Compound & Symmetry & Theory & Theoretical E_g [eV] & experiment \\
\hline
lutetium vanadium oxide (Lu₂VO₅) & I4̄, no. 82 & r²SCAN+U & 0.61 & - \\
cesium silver vanadium selenide (Cs₂AgVSe₄) & Fddd, no. 70 & HSE06 & 2.07 & - \\
strontium gold antimonide (SrAuSb) & P6₃/mmc, no. 194 & r²SCAN+rVV10 & 0.00 & - \\
pyrochlore cadmium osmate & - & HSE06 & 1.56 & band gap 0.08 eV (pyrochlore, resistivity) \\
lutetium pyrogermanate & P4₁2₁2, no. 92 & HSE06 & 5.56 & - \\
In₄CdAs₄Te & I4̄, no. 82 & r²SCAN+rVV10 & 0.26 & - \\
chromium titanium oxide (CrTiO₄) & Cc, no. 9 & r²SCAN+U & 0.00 & - \\
sodium copper oxide (Na₃Cu₃O₄) & P1̄, no. 2 & r²SCAN+U & 0.47 & - \\
SiAs₉ & C2/m, no. 12 & HSE06 & 2.03 & - \\
MgNiBeSn & F-43m & r²SCAN & 0.00 & - \\
calcium yttrium antimonide (Ca₃Y₂Sb₄) & Pna2₁, no. 33 & r²SCAN & 0.38 & - \\
strontium hafnium cobalt phosphide (SrHf₂CoP₄) & P3m1, no. 156 & r²SCAN & 0.00 & - \\